DFT results

SnIn2Bi3Au3 (P3m1) was studied in SevenNet-0 (machine-learned potential), where its C44 equals 8.33 GPa.

Within PET-OMat-S (machine-learned potential), Ni2Ru2SiGe (P3m1) is found to have a C44 of 59.70 GPa, a Hill-averaged Poisson ratio of 0.377, a longitudinal acoustic velocity (polycrystalline average) of 5.605 km/s, an aggregate shear-wave velocity V_S of 2.491 km/s and a Θ_D (elastic) of 360.6 K.

Zn3SeTe2 (I-4m2) was studied in Stillinger-Weber (force field), where its C44 equals 31.37 GPa, its Hill-averaged Poisson ratio equals 0.320, its longitudinal acoustic velocity (polycrystalline average) equals 4.311 km/s, its aggregate shear-wave velocity V_S equals 2.217 km/s and its Θ_D (elastic) equals 247.9 K.

La2CdP2Te (P-6m2) was studied in GGA-PBE, where its C44 equals -3.41 GPa.

W (Im-3m) was studied in GGA-PBE, where its C44 equals 153.7 GPa, its Hill-averaged Poisson ratio equals 0.283, its longitudinal acoustic velocity (polycrystalline average) equals 5.224 km/s, its aggregate shear-wave velocity V_S equals 2.872 km/s and its Θ_D (elastic) equals 378.0 K. As measured, it has a C44 of 160 GPa (bcc), a Poisson's ratio of 0.28201 (298 K), a longitudinal speed of sound of 5.22 km/s (polycrystal, 295 K), a transverse speed of sound of 2.89 km/s (polycrystal, 295 K) and a Debye temperature of 400 K (calorimetric, low-temperature limit).

Within MACE-MPA-0 (machine-learned potential), Bi2Mg2Ba (P-3m1) (using the BaMg2Sb2 cell parameters) is found to have a C44 of 28.50 GPa, a Hill-averaged Poisson ratio of 0.290, a longitudinal acoustic velocity (polycrystalline average) of 3.504 km/s, an aggregate shear-wave velocity V_S of 1.906 km/s and a Θ_D (elastic) of 198.0 K.

Within GGA-PBEsol, ordered InP0.5Sb0.5 (P-4m2) is found to have a C44 of 30.99 GPa, a Hill-averaged Poisson ratio of 0.297, a theoretical Vickers hardness (H_v, empirical model) of 3.707 GPa, a longitudinal acoustic velocity (polycrystalline average) of 3.996 km/s, an aggregate shear-wave velocity V_S of 2.146 km/s and a Θ_D (elastic) of 230.2 K.

Hg2SSe (P3m1) was studied in Stillinger-Weber (force field), where its C44 equals 19.15 GPa, its Hill-averaged Poisson ratio equals 0.340, its longitudinal acoustic velocity (polycrystalline average) equals 3.313 km/s, its aggregate shear-wave velocity V_S equals 1.631 km/s and its Θ_D (elastic) equals 182.7 K.